Co2Cu3Al2 (R3m) was studied in EAM (force field), where its volume equals 12.9 Å³ per atom.
Within MACE-MPA-0 (machine-learned potential), InGa₂N₃ (P3m1) (-2.4% uniaxial strain along [1-100]) is found to have a volume of 12.9 Å³ per atom.
NbMoN₂ (P3̄m1) (+0.8% biaxial strain in the (0001) plane) was studied in PBE, where its volume equals 10.6 Å³ per atom.
Within PBEsol, marcasite FeS2 (Pnnm) is found to have a volume of 13.0 Å³ per atom. In experiments on FeS2 (Pnnm), the volume is 13.61 Å³/atom (diffraction).
Within PET-MAD-S 1.6 (machine-learned potential), TiMoS₅ (Pmn2₁) (at 4 GPa) is found to have a volume of 20.6 Å³ per atom.
MgNiH₂ (P4/mmm) was studied in PBEsol, where its volume equals 8.3 Å³ per atom.
Sn4Ge9Si3 (P3m1) was studied in PBEsol, where its volume equals 25.0 Å³ per atom.
Within CHGNet 0.3.0 (machine-learned potential), rhodochrosite (MnCO3) (R-3c) is found to have a volume of 10.9 Å³ per atom. Experiment gives MnCO3 (R-3c) a volume of 10.32 Å³/atom (diffraction).
Within PBEsol, TaRuS4 (P21/c) is found to have a volume of 16.3 Å³ per atom.
CaZn₃O₄ (Amm2) (-1% biaxial strain in the (010) plane) was studied in MACE-MPA-0+D3(BJ) (machine-learned potential), where its volume equals 13.8 Å³ per atom.
Within r2SCAN, rock-salt caesium hydride is found to have a volume of 32.5 Å³ per atom. As measured, CsH (Fm-3m) has a volume of 32.40 Å³/atom (diffraction).
Within PBEsol, In₂Ga₃AlAs₆ (Cm) (+2% uniaxial strain along [100]) is found to have a volume of 24.8 Å³ per atom.
Within LDA, nickel (spins ferromagnetic) is found to have a volume of 10.0 Å³ per atom. Experiment gives Ni (Fm-3m) a volume of 10.94 Å³/atom (293 K, diffraction).
trihafnium tetranitride (I4̄3d) was studied in PET-OMAD-S (machine-learned potential), where its volume equals 15.0 Å³ per atom.
Within MACE-MPA-0 (machine-learned potential), SnGeSSe (Pmc2₁) (remark: doubtful: it relaxed to a cell whose proportions differ from the given one's by over 8%) is found to have a volume of 25.3 Å³ per atom.
rock-salt hafnium(IV) carbide was studied in r2SCAN, where its volume equals 12.4 Å³ per atom.
Within optB88-vdW, SrCd₂Ge₂ (I4/mmm) is found to have a volume of 25.3 Å³ per atom. Measurements on it find a volume of 24.18 Å³/atom (diffraction).
Within PET-MAD-S 1.6+D3(BJ) (machine-learned potential), CdTaVO₆ (P1̄) (P-1 order with 67% unlike pairs) is found to have a volume of 12.4 Å³ per atom.
Within rev-vdW-DF2, PbGe (F4̄3m) is found to have a volume of 33.9 Å³ per atom.
MnFePdNi₅ (P4/mmm) was studied in PBEsol, where its volume equals 11.3 Å³ per atom.
Within PBEsol, Ta3Zn (Pmm2) is found to have a volume of 17.0 Å³ per atom.
Ca₅Ga₂As₆ (Pbam) (-1.2% biaxial strain in the (100) plane) was studied in r2SCAN, where its volume equals 23.5 Å³ per atom. Measurements on unstrained Ca5Ga2As6 (Pbam) find a volume of 23.90 Å³/atom (diffraction).
InCuO (C2/m) was studied in PBEsol, where its volume equals 16.4 Å³ per atom.
dicobalt phosphide (Fm3̄m) was studied in r2SCAN, where its volume equals 11.1 Å³ per atom. In the lab, Co2P (Pnma) shows a volume of 10.92 Å³/atom (diffraction).